Compound, Space group, measured, Theory, Result
CsRbO, Pmn21, -, r2SCAN, calculated minimum direct band gap 1.78 eV
BiAlSe3, Ama2, -, a fit to the RPA's screening (on r²SCAN's bands), range-separation parameter of the model dielectric function 1.14 Å⁻¹
elpasolite InNaK₂F₆, -, -, r2SCAN, atomic volume 16 Å^3/atom
cesium silicofluoride (Cs₂SiF₆), Fm3̄m, volume = 19.52 Å³/atom (diffraction), r²SCAN+rVV10, atomic volume 19 Å^3/atom
Pb₂Sc, Cmcm, -, r2SCAN, density 9.75 g/cm^3; signed distance to the hull of all other phases (positive above) 38 meV per atom; E_coh per atom 3.53 eV/atom; D(E_F) 0.54 per eV per atom
BeHF, P1̄, -, HSE06, calculated minimum direct band gap 7.30 eV
YSeBr, Pmmn, -, r²SCAN+rVV10, net magnetization 0.0 Bohr magnetons per atom
NbHf₂InO₈, P1, -, r²SCANh, formation enthalpy -3.1 eV/atom
cobalt(II) metavanadate (CoV₂O₆), C2, -, HSE06, calculated minimum direct band gap 3.06 eV
CrHfF6, I4/mmm, -, r²SCAN+U+rVV10, density 4.17 g/cm^3; signed distance to the hull of all other phases (positive above) 73 meV per atom
In₂ZnI₄, P2₁, -, r²SCAN+rVV10, atomic volume 38 Å^3/atom
Al₂Zn₂Yb, I4/mmm, -, r2SCAN, G-modulus 47.6 GPa; Young's modulus (Y) 118 GPa